crystal	space group	case	theory	result	expt.
Ba2FeCl6	Fm-3m, #225	-	DFT-PBE	V/N 25.9 Å^3/atom	-
Ba2SnWO6	Fm-3m, #225	-	DFT-r2SCAN	V/N 15.9 Å^3/atom	-
CrVBr4	C2/c, #15	transition: Néel	r2SCAN+U+rVV10 fit to orders, mean field	T_N^MF (total-energy mapping) 73 K	-
Na2CrMoS4	R-3m, #166	-	DFT-r2SCAN	net magnetization 0.00 μB per atom	-
SrPtP	P6_3/mmc, #194	-	DFT-r2SCAN	net magnetization 0.00 μB per atom	-
NaTl2LuF6	C2/m, #12	gap: HSE06, wavelength: 589, thickness: 500	r2SCAN with independent particles and HSE06's gap, where absorption reaches 1 per μm	absorption onset (α = 1 μm⁻¹) 5.57 eV	-
CoAl3	P4_2/mnm, #136	-	DFT-PBE	V/N 15.3 Å^3/atom	-
Cs3TlBr4	I4_1/amd, #141	-	r2SCAN+rVV10	mass per unit volume 5.23 g/cc; decomposition energy (negative if stable) 15 meV atom⁻¹; E_coh per atom 3.09 eV per atom	-
CaZnOS	P6_3mc, #186	-	DFT-HSE06	calculated energy band gap 4.11 eV	band gap 3.7 eV (experimental value quoted from Sambrook et al. 2007)
CdMnVO4	Imma, #74	-	r2SCAN+U	V/N 12.1 Å^3/atom	-
PaCCl	P4/nmm, #129	-	r2SCAN+rVV10	enthalpy of formation -1.34 eV per atom	-
Hf8Fe4B	Fd-3m, #227	-	DFT-r2SCAN	mass per unit volume 12.07 g/cc; decomposition energy (negative if stable) 156 meV atom⁻¹; E_coh per atom 5.91 eV per atom; density of states at the Fermi level 0.85 per eV per atom	-